Calculated properties

formula & symmetry & case & method & result & expt. \\
\hline
cubic rubidium lead trifluoride & - & - & r2SCAN & V/N 22.1 Å³/atom & - \\
pyrochlore Lu2V2O7 & - & - & r2SCAN+U & maximum magnetic moment on an individual atom 0.84 μ_B; Js 0.19 T & ordered moment 0.95 μB (powder, for V, 5 K, SQUID saturation moment per V), saturation moment per atom 0.169 μB (pyrochlore, 4.2 K) \\
dipotassium tetrafluorozincate (K2ZnF4) & I-42m, no. 121 & - & r2SCAN+U & enthalpy of formation -2.74 eV per atom & - \\
CsRbTlCl3 & I4/mmm, no. 139 & - & r2SCAN & density 4.66 g/cm3; decomposition energy (negative if stable) 23 meV per atom; cohesive energy per atom 3.10 eV per atom & - \\
CoPd2Be2 & I4/mmm & - & r2SCAN & incompressibility 180 GPa & - \\
Si3O5F2 & Ama2, no. 40 & start: r²SCAN & GW (G₀W₀@r2SCAN) & calculated band gap 10.56 eV & - \\
NaNiO2 & Cmcm & - & r2SCAN+U & density 4.77 g/cm3; decomposition energy (negative if stable) 14 meV per atom & NaNiO2 (monoclinic low-temperature form, C2/m): density 4.72 g/cm³ \\
AgPdMoCl6 & P312 & - & r2SCAN+U+rVV10 & V/N 22.8 Å³/atom & - \\